Computed values

thortveitite-type cadmium pyroarsenate was studied in PBE, where its cell volume per atom equals 15 Å³/atom. Experimentally, Cd2As2O7 (C2/m) has a volume of 13.55 Å³/atom (293 K, diffraction).
Substitutional Hf on the Zr site (Hf_Zr) (site 2 of 2) in C2TaZr in P-3m1, no. 164 (1-in-9 replacement) was studied in PET-OMat-S (machine-learned potential), where its ΔE_sub equals -0.2 eV.
dinickel boride in I4/mcm, no. 140 was studied in r²SCAN, where its E_f equals -0.3 eV per atom. Experiment gives it a formation enthalpy of -63.8 kJ/mol (tetragonal, 298 K).
Within HSE06@PBE, S substituting for F in GaF3 in R-3c (16.7% S) is found to have a calculated electronic gap between occupied and empty levels of 2.208 eV, a M_tot per cell of 1 μ_B and a max. atomic spin moment ms of 0.489 μ_B.
Within LDA, a sheet of WMoSe4 in Pmmn (2 layers) is found to have a cleavage energy Ecl of 0.3 J/m^2.
Within PBEsol, a neutral Zn vacancy (next to 2 Cd, 2 Li, 6 Pt and 2 Zn) in LiPt3CdZn3 in P-4m2 (32-atom cell) is found to have an average outward movement of the atoms coordinating the defect site of -0.036 Å and a max. displacement of host atoms of 0.239 Å.
Al3InN9Sc3Y2 in P31m, no. 157 was studied in PBEsol, where its direction-averaged hole mass mh (harmonic mean) equals 0.481 m_e and its mixing energy relative to ScInAlN3 and ScYAlN3 in the P3m1 structure equals -13.24 meV per atom.
Within PBE, O6RuSr2Ti in I4/m, no. 87 (remark: doubtful: the cell and its end members may not have kept one structure) is found to have a mixing energy relative to SrRuO3 and SrTiO3 in the I4/mcm structure of -20.88 meV per atom.
NiAs-type IrSn in P63/mmc, no. 194 was studied in PBE, where its E_f equals -0.2 eV per atom.
Sn2Pb2SeS3 in P4/mmm was studied in PET-MAD-S 1.6 (machine-learned potential), where its Hill-averaged shear modulus GH equals 27.05 GPa, its isotropic Young's modulus in the Voigt–Reuss–Hill (VRH) scheme equals 69.52 GPa, its ω_max(Γ) of the simulation cell equals 118.0 1/cm, its Poisson's ratio (Voigt–Reuss–Hill average) equals 0.285, its polycrystalline P-wave velocity equals 3.729 km/s and its polycrystalline shear wave velocity equals 2.044 km/s.
Substitutional Al on the Sn site (Al_Sn) in ordered Sn0.1Si0.9 in R3m, no. 160 (1-in-4 replacement) was studied in r²SCAN, where its ΔE_sub equals -0.3 eV.
Within PBEsol, a (110) film of BN (about 8 Å thick) is found to have a lattice parameter a of 2.551 Å, a unit cell dimension b of 3.607 Å, a mean distance to the closest neighbouring atom of 1.510 Å and a geometric thickness (center to center of the outermost atoms) of 6.371 Å.
The (110) surface plane of Cl4I2Li3Na3 in P2/m, no. 10 (slab thickness = 3.5 Å) was studied in PET-MAD-S 1.6+D3(BJ) (machine-learned potential), where its surface energy equals 0.4 J/m^2.
Within r²SCAN+rVV10, a two-dimensional crystal of bulk Janus 3R-MoSSe (2 layers thick) (remark: doubtful) is found to have an electron affinity of 3.7 eV.
A two-dimensional crystal of gallium(II) sulfide in R-3m, no. 166 (2 layers thick) was studied in r²SCAN+D3(BJ), where its electron affinity equals 3.6 eV.
A two-dimensional crystal of Bi2Sb4Se6Te3 in C2/m, no. 12 (1-layer) was studied in PBE+D3(BJ), where its E_f equals -0.2 eV per atom.